First-principles data

Calculations on LiCrVF6 [R3] with GGA-PBE yield a cell volume per atom of 12 Å^3/atom.
Calculations on tetragonal CsLiPt [#129] with GGA-PBE yield a density of 6.60 g/cm3, an energy above the convex hull of competing phases of 230 meV per atom and an energy of cohesion of 2.80 eV per atom.
With a test of r2SCAN+rVV10's magnetic order (no splitting calculated), we obtain for Rb2RuBr4F2 [I4/mmm] a mean altermagnetic spin-splitting energy calculated with the HSE06 hybrid functional of 0.000 eV.
Calculations on hexagonal KBeSb [#187] with diffusion Monte Carlo on cohesion (with LDA's fixed nodes, against r2SCAN) yield a diffusion Monte Carlo correction to the cohesive energy of -0.13 eV per atom.
With r2SCAN meta-GGA, we obtain for monoclinic ZnWO4 [#12] a cell volume per atom of 13 Å^3/atom. Experimentally, ZnWO4 (P2/c) has a volume of 11.07 Å³/atom (293 K, diffraction).
With HSE06 hybrid DFT, we obtain for half-Heusler ZrPtPb a computed bandgap energy of 1.1 eV.
With GGA-PBE, we obtain for cubic TiMn2Pt [#216] a net magnetization of 1.0 Bohr magnetons per atom.
With HSE06 hybrid DFT, we obtain for orthorhombic PtGe2I6 [#43] a computed bandgap energy of 0.9 eV.